Computed values

Formula, Symmetry, Method, Remark, ΔHf [eV/atom], observed
Fe8In, I4/mmm, PET-OMat-S (machine-learned potential), -, 0.09, -
Au5InF8, I-4m2, BLYP, doubtful: it includes the strain energy of another functional's geometry, -1.12, -
Sc2CdO4, R3m, RPA@r2SCAN, -, -2.99, -
LiSrP, P-6m2, RPA@r2SCAN, -, -1.06, -
Ag2CdGeS3Se, Cm, BEEF-vdW, -, -0.36, -
PbZn3Se2Te2, Amm2, vdW-DF3-opt1, -, -0.40, -
CaPdGa2Si, Imm2, DFT (LDA), doubtful: it includes the strain energy of another functional's geometry, -0.62, -
Mg2YZn3, P4/mmm, DFT (PBEsol), -, -0.18, -
Hf2S3Se, C2/m, r2SCAN+D3(BJ)-ATM, -, -1.80, -
Pb4At5I3, Cm, r2SCAN+rVV10, -, -0.90, -
La2Ir2Au, Immm, DFT (r2SCAN), -, -0.75, -
gamma TiAl, -, DFT (r2SCAN), -, -0.45, formation enthalpy = -72.7 kJ/mol
Rb2CdO2, I4/mmm, mBEEF, -, -1.26, -
TlKF2, R-3m, DFT (r2SCAN), -, -2.40, -
ScInGa2N4, C2/m, hybrid DFT (HSE06), -, -0.44, -
Cs2LiInF6, P-3m1, hybrid DFT (HSE06), doubtful: it includes the strain energy of another functional's geometry, -2.84, -
Ti2VC3, P-3m1, revTPSS, -, -0.86, -
CaAuP, P63/mmc, hybrid DFT (HSE06), doubtful: it includes the strain energy of another functional's geometry, -0.93, -
Mg4PtZnGe2, P-6m2, PET-OMat-S (machine-learned potential), -, -0.26, -
ScTiAl6, P4/mmm, SCAN, doubtful: it includes the strain energy of another functional's geometry, -0.44, -
TlHBr, Immm, PET-MAD-S 1.6 (machine-learned potential), -, -0.69, -
monoclinic SrAl2O4, -, hybrid DFT (HSE06), -, -3.17, "formation enthalpy = -2338.9 kJ/mol, or -3.463 eV/atom (298 K)"
Sc2CuGa3, P3m1, DFT (r2SCAN), -, -0.64, -
Ba3HfZr2O9, P-3m1, optB88-vdW, doubtful: it includes the strain energy of another functional's geometry, -3.70, -
Ca2NF, R-3m, DFT (LDA), -, -2.39, -
TaWSi2C4, P3m1, BLYP, -, -0.03, -
Ca3Zn3BiSb2H3, R3, PBEsol+D3, -, -0.54, -
Ti4Mo4C3N, I4mm, vdW-DF-cx, doubtful: it includes the strain energy of another functional's geometry, -0.82, -
Ag2In2Sb, P-3m1, DFT (PBEsol), -, 0.07, -
LuCuGe, P63/mmc, vdW-DF-cx, doubtful: it includes the strain energy of another functional's geometry, -0.64, -
Y8Si5C, I-4, optB88-vdW, doubtful: it includes the strain energy of another functional's geometry, -0.69, -
hexagonal LiZnSb, P63mc, DFT (PBEsol), -, -0.37, -